| Formula | Symmetry | System | Theory | Remark | Result | experimental value |
|---|---|---|---|---|---|---|
| SrGa2 | P6/mmm | -4.5% uniaxial strain along [1-100], other dimensions held | r2SCAN | - | mean distance to the nearest neighbour 2.724 Å; shortest distance from Ga to its first shell of neighbours 2.405 Å; longest distance from Ga to its first shell of neighbours 2.445 Å | - |
| B1 CaSe | - | +3.38% [001]/[110] shear strain | PBEsol | - | mean distance to the nearest neighbour 2.938 Å; shortest distance from Ca to its first shell of neighbours 2.938 Å; longest distance from Ca to its first shell of neighbours 2.938 Å | - |
| RbNaGeAs2 | Ima2, No. 46 | cell parameters taken from KNaGeAs2 | PBE | - | mean distance to the nearest neighbour 2.787 Å; mean distance from the Rb site to its 8 nearest neighbours 3.417 Å | - |
| YScO3 | P3m1, No. 156 | cell parameters taken from LaScO3 | PBE | - | mean distance to the nearest neighbour 2.183 Å; mean distance from the Y site to its 6 nearest neighbours 2.374 Å | - |
| BaCaPb2O6 | P4/mmm, No. 123 | cell parameters taken from BaCaHf2O6 | PBEsol | - | mean distance to the nearest neighbour 2.219 Å; mean distance from the Pb site to its 6 nearest neighbours 2.055 Å | - |
| InAlAsBi | Pmm2, No. 25 | +3.6% [010]/[001] shear strain | PBEsol | - | mean distance to the nearest neighbour 2.605 Å; shortest distance from Bi to its first shell of neighbours 2.698 Å; longest distance from Bi to its first shell of neighbours 2.846 Å | - |
| KBr | Fm-3m, No. 225 | cell parameters taken from RbBr | PBEsol | - | mean distance to the nearest neighbour 3.424 Å; mean distance from the K site to its 6 nearest neighbours 3.424 Å | - |
| Ba2LaAl3O9 | P-3m1 | on the lattice of Ba2LaFe3O9 | LDA | - | mean distance to the nearest neighbour 2.068 Å; mean distance from the Al site to its 6 nearest neighbours 1.916 Å | - |
| ordered Ge0.25Si0.75O2 | P3, No. 143 | ε_biax = +2.4% in the (0001) plane, all other strains zero | PBEsol | - | mean distance to the nearest neighbour 1.628 Å; shortest distance from Ge to its first shell of neighbours 1.724 Å; longest distance from Ge to its first shell of neighbours 1.739 Å | - |
| Li2GeWO6 | R-3, No. 148 | ε_biax = +3.6% in the (10-10) plane, all other strains zero | PBE | - | mean distance to the nearest neighbour 1.961 Å; shortest distance from O to its first shell of neighbours 1.917 Å; longest distance from O to its first shell of neighbours 2.091 Å | - |
| Sc2Ga3BN6 | Cm, No. 8 | cell parameters taken from Sc2Al3BN6 | PBE | - | mean distance to the nearest neighbour 1.834 Å; mean distance from the Ga site to its 4 nearest neighbours 1.952 Å | - |
| ZrSiO4 | Imm2, No. 44 | cell parameters taken from GeSiO4 | PBE | - | mean distance to the nearest neighbour 1.689 Å; mean distance from the Zr site to its 4 nearest neighbours 1.945 Å | - |
| β-FeB | Pnma | +1.6% biaxial strain in the (001) plane, other dimensions held | PBEsol | - | mean distance to the nearest neighbour 1.970 Å; shortest distance from B to its first shell of neighbours 1.808 Å; longest distance from B to its first shell of neighbours 1.808 Å | - |
| ordered ZrS0.5Se1.5 | - | 2D sheet | PBE | - | mean distance to the nearest neighbour 2.645 Å; height between the outermost atoms 3.262 Å; lattice constant a 3.771 Å; lattice constant b 13.05 Å; mean distance from the Zr site to its 6 nearest neighbours 2.672 Å | - |
| VMoO5 | P4/n | +2.4% shear strain between [001] and [110] | r2SCAN | - | mean distance to the nearest neighbour 1.724 Å; shortest distance from Mo to its first shell of neighbours 1.768 Å; longest distance from Mo to its first shell of neighbours 1.769 Å | - |
| CrNbO4 | Cmcm, No. 63 | cell parameters taken from CrVO4 | r2SCAN | - | mean distance to the nearest neighbour 1.853 Å; mean distance from the Nb site to its 4 nearest neighbours 1.848 Å | - |
| CoIn3 | P4_2/mnm, No. 136 | ε_biax = +1.5% in the (001) plane, all other strains zero | PBEsol | - | mean distance to the nearest neighbour 2.611 Å; shortest distance from Co to its first shell of neighbours 2.610 Å; longest distance from Co to its first shell of neighbours 2.948 Å | - |
| ordered AlAs0.5Sb0.5 | P-4m2, No. 115 | cell parameters taken from Ga2AsSb | PBEsol | - | mean distance to the nearest neighbour 2.527 Å; mean distance from the Al site to its 4 nearest neighbours 2.559 Å | - |
| stannite-type Cu2ZnSnSe4 | - | ε_biax = +1.6% in the (001) plane, all other strains zero | PBEsol | - | mean distance to the nearest neighbour 2.448 Å; shortest distance from Se to its first shell of neighbours 2.413 Å; longest distance from Se to its first shell of neighbours 2.614 Å | - |
| FeRuP | Amm2, No. 38 | cell parameters taken from FeCoP | PBE | - | mean distance to the nearest neighbour 2.181 Å; mean distance from the Ru site to its first shell of neighbours 2.529 Å | - |
| 3R-MoS2 | R3m | +2.25% biaxial strain in the (0001) plane, other dimensions held | PBE+D3(BJ) | - | mean distance to the nearest neighbour 2.416 Å; shortest distance from S to its first shell of neighbours 2.416 Å; longest distance from S to its first shell of neighbours 2.417 Å | - |
| Au2Cu2InAl | P-6m2, No. 187 | cell parameters taken from Co2Cu2InAl | PBE | - | mean distance to the nearest neighbour 2.483 Å; mean distance from the Au site to its first shell of neighbours 2.546 Å | - |
| HfSi | Pnma, No. 62 | cell parameters taken from TiSi | PBEsol | - | mean distance to the nearest neighbour 2.453 Å; mean distance from the Hf site to its 7 nearest neighbours 2.607 Å | - |
| GeSc2SeTe3 | - | 2D sheet | PBE | - | mean distance to the nearest neighbour 2.810 Å; height between the outermost atoms 10.94 Å; lattice constant a 4.041 Å; mean distance from the Sc site to its 6 nearest neighbours 2.928 Å | - |
| B2 NiGa | Pm-3m | - | PBE | - | mean distance to the nearest neighbour 2.529 Å; lattice constant a 2.921 Å; mean distance from the Ni site to its 8 nearest neighbours 2.529 Å | a = 2.892 Å (diffraction) |
| ordered Cd0.5Zn0.5Cl2 | - | 2D sheet, strained +1% along both in-plane axes | PBE | - | mean distance to the nearest neighbour 2.532 Å; height between the outermost atoms 2.807 Å; shortest distance from Cl to its first shell of neighbours 2.489 Å; longest distance from Cl to its first shell of neighbours 2.664 Å | - |
| MoSe2 | - | sheet, on the lattice of MoS2 | PBEsol | - | mean distance to the nearest neighbour 2.493 Å; height between the outermost atoms 3.425 Å; mean distance from the Se site to its 3 nearest neighbours 2.493 Å | - |
| ordered NiGe0.25Si0.75 | Pm, No. 6 | uniaxial ε_[001] = +1.5%, ε_⊥ = 0 | LDA | - | mean distance to the nearest neighbour 2.262 Å; shortest distance from Ni to its first shell of neighbours 2.240 Å; longest distance from Ni to its first shell of neighbours 2.759 Å | - |
| Ru2Co3Au3 | P4mm, No. 99 | uniaxial ε_[100] = +2%, ε_⊥ = 0 | PBEsol | - | mean distance to the nearest neighbour 2.563 Å; shortest distance from Co to its first shell of neighbours 2.457 Å; longest distance from Co to its first shell of neighbours 2.807 Å | - |
| RuRh2CoAl4 | P4mm, No. 99 | ε_biax = -2.25% in the (001) plane, all other strains zero | PBEsol | - | mean distance to the nearest neighbour 2.489 Å; shortest distance from Co to its first shell of neighbours 2.432 Å; longest distance from Co to its first shell of neighbours 2.470 Å | - |
| wurtzite CdSe | P6_3mc, No. 186 | uniaxial ε_[0001] = +2%, ε_⊥ = 0 | PBEsol | - | mean distance to the nearest neighbour 2.645 Å; shortest distance from Cd to its first shell of neighbours 2.645 Å; longest distance from Cd to its first shell of neighbours 2.658 Å | - |
| Cu2As2O7 | C2, No. 5 | ε_biax = +2% in the (100) plane, all other strains zero | PBE | not the ground state | mean distance to the nearest neighbour 1.754 Å; shortest distance from As to its first shell of neighbours 1.688 Å; longest distance from As to its first shell of neighbours 1.769 Å | - |